{"compound": "aqueous-phase scission of the silicon–oxygen bond in Si(OSiH3)2F-OSiH3 (a molecular model for SiO2) by the NH2O⁻ ion", "system": "associative pathway, 3 additional explicit waters, etchant concentration 1 mol/L", "method": "r2SCAN-D4/SMD//B3LYP-D4", "remark": "this method missed its lab check", "ΔG of the reactant complex vs. separated reactants (25 °C) [kJ mol⁻¹]": 22.8, "Gibbs free energy difference ΔG at 25 °C of transition state 1 (Si-O formation accompanied by H transfer) with respect to the sum of the isolated reactants [kJ mol⁻¹]": 41.7, "relative free energy ΔG of the adduct IM1 at 25 °C (separated reactants taken as zero) [kJ mol⁻¹]": -32.5, "ΔG(separated reactants → transition state 2) for forming the Si–O bond at 25 °C [kJ mol⁻¹]": 7.1, "ΔG of the second intermediate vs. separated reactants (adduct, 25 °C) [kJ mol⁻¹]": -8.1, "Gibbs free energy of TS3 (Si-O bond cleavage) relative to the separated reactants at 25 °C [kJ mol⁻¹]": 18.7}
{"compound": "Al(CH3)3F(a) + MoF4(a) → Al(CH3)2F(a) + Mo(CH3)F4(a) on a Mo(110) surface", "method": "harmonic transition-state theory on optB88-vdW//rev-vdW-DF2", "remark": "the same calculation in rev-vdW-DF2 missed its lab check on barriers", "log₁₀(k1/s⁻¹), forward step, per site with θ = 1 for each adsorbed reactant, T = 200 °C": 1.2, "log₁₀(k1/s⁻¹), forward step, per site with θ = 1 for each adsorbed reactant, T = 300 °C": 3.2, "log₁₀(k1/s⁻¹), forward step, per site with θ = 1 for each adsorbed reactant, T = 400 °C": 4.5}
{"compound": "hydroxylated alpha-Al2O3 (0001) carrying 15.3 × 10¹⁴ bridging OH/cm²", "system": "band of the O-H stretch of hydrogen-bonded OH bonded to two Al (the highest in wavenumber of 4 such; one mode per cell) at the reacting site before the step O-H* + O-MoF5* → (O)2MoF4* + HF (earlier: MoF6 binds at O-H and loses F as HF), 1.4 nm² supercell", "method": "r2SCAN+rVV10", "remark": "such values missed their lab check in r2SCAN+rVV10; rough for a hydrogen-bonded group", "anharmonic frequency (Morse estimate) [1/cm]": 3629}
{"compound": "Al(CH3)2ClF adsorbed on Al-terminated Al3Ti(110)", "method": "RPBE//rev-vdW-DF2", "remark": "the same calculation in rev-vdW-DF2 missed its lab check", "formation energy relative to Al(s), CH4(g), HCl(g), HF(g) and H2(g) [eV]": -2.00}
{"compound": "adsorbed O3 on clean RuAl(110)", "system": "coverage 1.00 per nm², reacted: split into 3 × O (on Al and Ru), 2 O-O bonds opened", "method": "r2SCAN+rVV10", "nonlocal correlation contribution to the adsorption energy (dispersion) [eV]": -0.25}
{"compound": "amorphous In-Ga-Zn oxide (In:Ga:Zn = 3:2:1)", "system": "O atom (bonded to 2 In and 1 Ga; 3.28 Å from the defect) at an O vacancy (charge +2; the missing O was bonded to 4 In; nearest metals In at 2.4 Å, In at 2.6 Å, In at 2.6 Å, In at 2.7 Å and Ga at 3.8 Å)", "method": "HSE06 on r2SCAN geometries", "remark": "such values missed their lab check; a learned potential made the glass", "oxygen-17 quadrupolar coupling C_Q [MHz]": 5.72}
{"compound": "amorphous In-Ga-Zn oxide (In:Ga:Zn = 2:1:1)", "system": "Zn atom (neighbours O at 1.92, 1.93, 2.01 and 2.02 Å; nearest metal Zn at 2.83 Å; 2.23 Å from the defect) at interstitial H (charge +1; as a hydroxyl; nearest metals Zn at 2.2 Å, Ga at 2.4 Å, Zn at 2.4 Å, In at 2.6 Å and In at 2.8 Å)", "method": "LAK ΔSCF on r2SCAN geometries", "remark": "not checked against measurements; a learned potential made the glass; without the cell's charged background, about 0.2 eV higher per unit of positive charge", "core-electron binding energy shift ΔCEBE of Zn 2p from the Zn mean in the defect-free film [eV]": 0.21}
{"compound": "Ti on W's site beside an adatom of H in free-standing monolayer 2H-WS2", "method": "DFT-HSE06", "favored charge state with the Fermi energy at the gap centre [e]": -1, "highest stable charge state [e]": 0.00, "most negative stable charge state [e]": -1}
{"compound": "4H-SiC", "space_group": "P63mc", "system": "Fe on Si's site, 4H polytype, hexagonal (h) Si site, charge +1, 1 unpaired electron", "method": "DFT-HSE06", "remark": "from a small supercell, whose images affect the defect strongly", "nearest-neighbor Fe–C distance (3 C atoms) [angstrom]": 1.90, "Fe–C stretching force constant for the 3 nearest C neighbors [eV/Å²]": 8.3, "4th shortest Fe–C interatomic distance [angstrom]": 1.91, "spring constant along the line from iron to the 4th closest carbon atom [eV/Å²]": 8.2}
{"compound": "CaAuSn", "space_group": "Imm2", "system": "r²SCAN geometry, a < b < c setting", "method": "r2SCAN + spin-orbit coupling", "areal ballistic conductance for transport normal to the (111) plane [×10¹⁵ S/m²]": 0.269}
{"compound": "the gas-phase abstraction Al(C2H5)3 + CH3 → Al(C2H4)(C2H5)2 + CH4", "method": "transition-state theory with Eckart tunneling on ωB97M-V//ωB97X-D3(BJ)", "log10 of the high-pressure-limit rate constant (cm³ molecule⁻¹ s⁻¹) at 100 °C": -18.4, "log10 of the high-pressure-limit rate constant (cm³ molecule⁻¹ s⁻¹) at 200 °C": -17.4, "log10 of the high-pressure-limit rate constant (cm³ molecule⁻¹ s⁻¹) at 300 °C": -16.7, "log10 of the high-pressure-limit rate constant (cm³ molecule⁻¹ s⁻¹) at 400 °C": -16.1}
{"compound": "gas-phase dissociative electron attachment e⁻ + Ti(NEtMe)3 → Ti(NEtMe)2 + NEtMe⁻", "method": "ωB97M-V//ωB97X-D3(BJ)", "remark": "not checked against measurements", "reaction threshold energy from thermochemistry at 0 K [eV]": 2.95}
{"compound": "NbCl5 adsorbed on Si(100)-(2×1), with one H on each dimer atom", "system": "coverage 0.85 per nm², intact", "method": "ωB97M-V//r2SCAN+rVV10", "remark": "not checked against measurements", "adsorption energy, defined as E(adsorbate/surface) − E(surface) − E(free adsorbate) [eV]": -0.84}
{"compound": "lone Li atom on a substrate-free pristine 1H-MoSe2 single layer", "method": "rev-vdW-DF2 on r2SCAN+rVV10 geometries", "remark": "the same calculation in r2SCAN+rVV10 missed its lab check", "depth of the deepest binding site below the free-atom energy (positive if bound) [eV]": 1.40, "saddle-point energy for permeation relative to the free atom [eV]": 1.44}
{"compound": "bare W(110) slab", "system": "reaction HfCp(NMe2)3 → C11H22HfN3* + H* (by C-H scission; HfCp(NMe2)3 = (cyclopentadienyl)tris(dimethylamido)hafnium) at a full inhibitor layer of acetic acid (bound by AcOH → C2H3O2* + ½ H2; 7.4 per nm²), less one molecule per cell,, 1.48 nm² supercell, gas pressure 10 Pa", "method": "transition-state theory on r2SCAN+rVV10", "remark": "not checked against measurements; a product has no bond to the surface, and might desorb; assumes that the H is carried off; with estimated vibrations", "base-10 logarithm of the per-site net rate in s⁻¹ at 150 °C, assuming no competing reactions": -28.7, "base-10 logarithm of the per-site net rate in s⁻¹ at 250 °C, assuming no competing reactions": -24.6, "base-10 logarithm of the per-site net rate in s⁻¹ at 350 °C, assuming no competing reactions": -21.8}
{"compound": "ZrN", "space_group": "Fm-3m", "method": "DFT-r2SCAN", "E_f [eV per atom]": -1.9, "measured": "formation enthalpy = -367.8 kJ/mol, or -1.906 eV/atom (powder, combustion calorimetry)"}
{"compound": "ZrO2 (polar orthorhombic Pca2₁) doped with Ca on 3.12% of the cation sublattice and charge-balanced by vacancies on 1.56% of O sites", "system": "(111) film, -2% biaxial strain, Zr31CaO63 SQS cell, homogeneous polarization switching via the tetragonal phase", "method": "HSE06 on r2SCAN+rVV10 geometries", "remark": "not checked against measurements", "ΔEsw (switching barrier) [meV per formula unit]": 27.0}
{"compound": "V_O defect in amorphous In2O3", "system": "mean over samples", "method": "DFT-HSE06", "remark": "a learned potential made the glass; not checked against measurements", "long-range migration barrier from the lowest-energy site, charge state +2 [eV]": 1.15}
{"compound": "gas-phase dissociative ionization e⁻ + GaMeEt → GaEt + CH3⁺ + 2 e⁻", "method": "CCSD(T)//ωB97X-D3(BJ)", "remark": "not checked against measurements", "reaction threshold energy from thermochemistry at 0 K [eV]": 11.22}
{"compound": "Ga–In pair (neutral atoms, isolated)", "system": "lab energies for In on stationary Ga, classical scattering off the repulsive wall of the lowest electronic state found", "method": "scalar-relativistic r2SCAN", "remark": "not checked against measurements", "Sn(E = 265 eV) [eV Å²]": 555, "Sn(E = 794 eV) [eV Å²]": 1080, "Sn(E = 2647 eV) [eV Å²]": 1960, "Sn(E = 7940 eV) [eV Å²]": 3100}
{"compound": "cubic BP", "system": "Li interstitial (Li_i), charge state +1", "method": "DFT-PBEsol", "isotropic on-site force constant of Li [eV/Å²]": 10.0}
{"compound": "gas-phase dissociative ionization e⁻ + InHMe2 → InHMe + CH3⁺ + 2 e⁻", "method": "CCSD(T)//ωB97X-D3(BJ)", "remark": "not checked against measurements", "reaction threshold energy from thermochemistry at 0 K [eV]": 12.54}
{"compound": "MoOCl4 on low-cristobalite SiO2(101) with OSiMe3 and OH densities of 2.4 and 2.4 per nm², respectively", "system": "intact molecule, surface coverage 0.61 nm^-2", "method": "r2SCAN+rVV10", "remark": "not checked against measurements; one of several forms of this termination", "adsorption energy, defined as E(adsorbate/surface) − E(surface) − E(free adsorbate) [eV]": -0.56}
{"compound": "Cu2O", "space_group": "Pn-3m", "system": "Cr interstitial (Cr_i)", "method": "DFT-r2SCAN", "remark": "a lower state may be missing; the guest may have taken a host atom's site", "unpaired electron count at charge +2": 4, "unpaired electron count at charge +1": 5, "on-site magnetic moment of Cr in the +2 charge state, integrated over the PAW sphere [Bohr magnetons]": 3.30, "on-site magnetic moment of Cr in the +1 charge state, integrated over the PAW sphere [Bohr magnetons]": 3.35}